When Cs2AlH4F [P4/mmm] is calculated with r²SCAN, the mean atomic volume is 20.1 Å3/atom.
We ran r²SCAN on O₈SbV₃Zn₂ [R3̄m, no. 166] (remark: not the ground state) and found that its mean atomic volume is 11.3 Å3/atom.
When Cl₆Rb₂Re [Fm3̄m, no. 225] is calculated with r²SCAN, the absorption edge at α = 10 μm⁻¹ is 3.502 eV, the 589 nm reflectivity is 10.65 %, the index of refraction at 589 nm is 1.969, the imaginary refractive index (589 nm) is 0.000, the index of refraction at 193 nm is 1.822 and the imaginary refractive index (193 nm) is 0.391.
When S₃SeY₄ [Cmmm, no. 65] is calculated with PET-OMAD-S (machine-learned potential), the formation energy per atom is -2.08 eV atom⁻¹.
We ran r²SCAN on T′-La₄Ni₃O₈ and found that its computed bandgap energy is 0.00 eV.
We ran HSE on Al₃In₅P₄Sb₄ [R3m, no. 160] and found that its mean atomic volume is 28.0 Å3/atom.
When LaNiSb [P6₃/mmc, no. 194] ((101̄0) plane strained biaxially by +3.6%) is calculated with r²SCAN, the near-Fermi-level density of states (DOS, window half-width ≈ 0.2 eV) is 0.508 states/eV per atom, the energy relative to the unstrained structure is 18.56 meV per atom and the average in-plane stress (tensile positive) is 3.529 GPa.
When Nb2CSe2 [R-3m] (+2% biaxial strain in the (0001) plane) is calculated with r2SCAN+D3(BJ), the energy relative to the unstrained structure is 12.14 meV per atom and the average in-plane stress (tensile positive) is 5.600 GPa.
We ran GGA-PBEsol on Ga₂Li₂S₃Te [C2, no. 5] (remark: doubtful; without LO-TO splitting) and found that its highest optical phonon frequency at Γ is 371 cm⁻¹.
When In₂NSc₆ [Fm3̄m, no. 225] is calculated with rSCAN (remark: doubtful: it includes the strain energy of another functional's geometry), the formation energy per atom is -0.85 eV atom⁻¹.
When Re₇V [P4/mmm, no. 123] is calculated with vdW-DF-cx (remark: doubtful: it includes the strain energy of another functional's geometry), the formation energy per atom is 0.12 eV atom⁻¹.
We ran WC on V₃Zn [Pm3̄m, no. 221] (with the lattice vectors of V₃Ag) and found that its total magnetic moment per atom is 0.26 μB per atom.
We ran GGA-PBEsol on MoS₃ [Pbcn, no. 60] and found that its electron effective mass m* is 0.38 m_e.
We ran r²SCAN on In₇N₂P₂Sb₃ [R3m, no. 160] and found that its formation energy per atom is 0.03 eV atom⁻¹.
When beta-Li₃N (under +3% shear between [112̄0] and [11̄00]) is calculated with RS-DDH, the computed bandgap energy is 2.56 eV. Measurements on unstrained Li3N (hexagonal alpha-Li3N, P6/mmm) find a band gap of 2.18 eV (single crystal, optical measurement).
When LaNa₂O₄Y [P2/m, no. 10] is calculated with DD-PBE0, the computed minimum direct band gap is 6.574 eV.
We ran SevenNet-0 (machine-learned potential) on Cs₃NaNb₄O₁₂ [Im3̄m, no. 229] and found that its mean atomic volume is 14.1 Å3/atom.
When Ag₁₂Ga₃Sn [P4/mmm, no. 123] is calculated with r²SCAN, the bulk modulus B is 93 GPa.
When kesterite Cu2ZnSiS4 [I-4] is calculated with r²SCAN, the elastic tensor component C13 is 72.15 GPa, the elastic tensor component C33 is 121.0 GPa, the elastic tensor component C44 is 52.54 GPa, the Poisson's ratio from the Hill-averaged bulk and shear moduli is 0.306, the speed of sound (longitudinal, polycrystalline) is 5.865 km s⁻¹ and the transverse sound velocity vt of the polycrystalline aggregate is 3.098 km s⁻¹.
We ran r²SCAN on Au8Zn2Cd [C2/m] and found that its formation energy per atom is -0.15 eV atom⁻¹.
We ran rev-vdW-DF2 on 1T-NbS2 [P-3m1] (+2.4% uniaxial strain along [1-100]) and found that its near-Fermi-level density of states (DOS, window half-width ≈ 0.2 eV) is 0.610 states/eV per atom, its mean Fermi speed is 4.424 10⁵ m/s, its energy relative to the unstrained structure is 4.607 meV per atom and its uniaxial tensile stress (negative in compression) is 3.336 GPa.
We ran SevenNet-l3i5 (machine-learned potential) on NbO2 [C2/m] and found that its arithmetic mean of the Voigt and Reuss shear moduli is 32.68 GPa, its Hill Young's modulus EH is 89.73 GPa, its total energy with respect to the I41/a structure is 51.97 meV per atom, its Poisson's ratio from the Hill-averaged bulk and shear moduli is 0.373, its speed of sound (longitudinal, polycrystalline) is 5.722 km s⁻¹ and its transverse sound velocity vt of the polycrystalline aggregate is 2.576 km s⁻¹. As measured, NbO2 (tetragonal, I41/a) has a shear modulus of 97.7 GPa (298 K, Hill average from single-crystal constants, ultrasonic pulse), a Poisson's ratio of 0.319 (296 K, Hill average from single-crystal constants, ultrasonic pulse), a longitudinal speed of sound of 7.832 km/s (296 K, Hill average from single-crystal constants, ultrasonic pulse) and a transverse speed of sound of 4.041 km/s (296 K, Hill average from single-crystal constants, ultrasonic pulse).
We ran CHGNet 0.3.0 (machine-learned potential) on Pt₃V [Pm3̄m, no. 221] ((001) biaxial strain, ε∥ = +3%, ε⊥ = 0) and found that its energy relative to the unstrained structure is 34.66 meV per atom and its average in-plane stress (tensile positive) is 11.56 GPa.
When AsCuNP [I2₁2₁2₁, no. 24] is calculated with HSE, the computed bandgap energy is 0.00 eV.
We ran GGA-PBEsol on MnGeTe4 [C2/m] and found that its near-Fermi-level density of states (DOS, window half-width ≈ 0.2 eV) is 0.587 states/eV per atom, its spin polarization near the Fermi level is 6.84 % and its largest local magnetic moment (spin contribution) is 3.471 μ_B.
When Co₆PdPtSi₄ [Pm, no. 6] is calculated with GGA-PBEsol, the near-Fermi-level density of states (DOS, window half-width ≈ 0.4 eV) is 0.825 states/eV per atom, the spin polarization near the Fermi level is -19.73 % and the largest local magnetic moment (spin contribution) is 0.599 μ_B.
When AlCu₂InS₂Se₂ [P1, no. 1] (P = 3 GPa) is calculated with SCAN0, the computed bandgap energy is 2.80 eV.
We ran GGA-PBEsol on Sc2SbBi [R-3m] and found that its elastic tensor component C13 is 54.36 GPa, its elastic tensor component C33 is 95.89 GPa, its elastic tensor component C44 is 52.01 GPa, its Poisson's ratio from the Hill-averaged bulk and shear moduli is 0.286, its speed of sound (longitudinal, polycrystalline) is 4.061 km s⁻¹ and its transverse sound velocity vt of the polycrystalline aggregate is 2.223 km s⁻¹.
When Al₅NiRu₄ [P3m1, no. 156] is calculated with PET-OMat-S (machine-learned potential), the arithmetic mean of the Voigt and Reuss shear moduli is 28.82 GPa, the Hill Young's modulus EH is 81.31 GPa, the elastic tensor component C11 is 266.0 GPa, the elastic tensor component C12 is 107.9 GPa, the elastic tensor component C13 is 92.33 GPa and the elastic tensor component C33 is 247.6 GPa.
We ran rVV10 on Co2Ga2Se5 [P-3m1] (at 4.5 GPa) and found that its spin polarization near the Fermi level is 86.68 % and its largest local magnetic moment (spin contribution) is 0.981 μ_B.
When KAlSe2 [I4/mcm] (+2.4% biaxial strain in the (001) plane, other dimensions held) is calculated with HLE17, the computed minimum direct band gap is 3.858 eV.
We ran r2SCANh on Hf2ZrTiO8 [P-42m] (+1% biaxial strain in the (001) plane) and found that its computed minimum direct band gap is 4.829 eV.